[GGA-PBEsol] In3AlPNSb2 [Pm]: ΔEf = -0.07 eV/atom
[SCAN] Hf2TiFe6Sn3 [Immm] (remark: doubtful: it includes the strain energy of another functional's geometry): ΔEf = -0.22 eV/atom
[LDA] GaIn3Sb3As [Pmm2]: ΔEf = -0.10 eV/atom
[r²SCAN] SbNbO4 [I41/a]: ΔEf = -2.14 eV/atom
[HSE] Y2Si3Al3 [Pmmm]: ΔEf = -0.34 eV/atom
[LAK] Mo2CSi [Pmm2] (remark: doubtful: it includes the strain energy of another functional's geometry): ΔEf = 0.07 eV/atom
[GGA-PBEsol] LiRuPdIn [F-43m]: ΔEf = -0.09 eV/atom
[SevenNet-l3i5 (machine-learned potential)] CuAlSnS4 [I-4]: ΔEf = -0.62 eV/atom
[MACE-MPA-0+D3(BJ) (machine-learned potential)] YAsO2S [P3m1]: ΔEf = -1.97 eV/atom
[PET-OMAD-S (machine-learned potential)] RuAl7 [Pmmm]: ΔEf = -0.17 eV/atom
[PET-OMat-S (machine-learned potential)] Ta2Ti2GeSi [P4mm]: ΔEf = -0.51 eV/atom
[GGA-PBEsol] LaAs2 [P21/c]: ΔEf = -1.07 eV/atom
[LDA] Ag3TaS2Te2 [C2] (remark: doubtful: it includes the strain energy of another functional's geometry): ΔEf = -0.22 eV/atom
[HSE] Mg2Au4SeS7 [P1]: ΔEf = -0.41 eV/atom
[vdW-DF-cx] MoCr8 [I4/mmm] (remark: doubtful: it includes the strain energy of another functional's geometry): ΔEf = 0.05 eV/atom
[vdW-DF-C09] CsLaS2 [R3m]: ΔEf = -2.16 eV/atom
[PET-OMAD-S (machine-learned potential)] Ba2Cu2STe2 [C2/m]: ΔEf = -1.10 eV/atom
[GGA-PBEsol] Zn2AlNO2 [Cmc21]: ΔEf = -1.53 eV/atom
[HSE] Ca2AgY [P4mm] (remark: doubtful: it includes the strain energy of another functional's geometry): ΔEf = -0.11 eV/atom
[SevenNet-l3i5 (machine-learned potential)] Sr2PbO4 [I4/mmm]: ΔEf = -1.97 eV/atom [expt.: Sr2PbO4 (Pbam): formation enthalpy -1565 kJ/mol, or -2.317 eV/atom (powder, 298.15 K, isoperibol solution calorimetry in 6M HCl)]
[rVV10] PbNb2O6 [C2/m] (remark: doubtful: it includes the strain energy of another functional's geometry): ΔEf = -2.47 eV/atom
[HSE] InAl3P2SbAs [Amm2]: ΔEf = -0.44 eV/atom
[WC] PbLaNaSeTe2 [Cmcm] (remark: doubtful: it includes the strain energy of another functional's geometry): ΔEf = -0.99 eV/atom
[GGA-PBEsol] BeHg2Zn2Se5 [I-4m2]: ΔEf = -0.47 eV/atom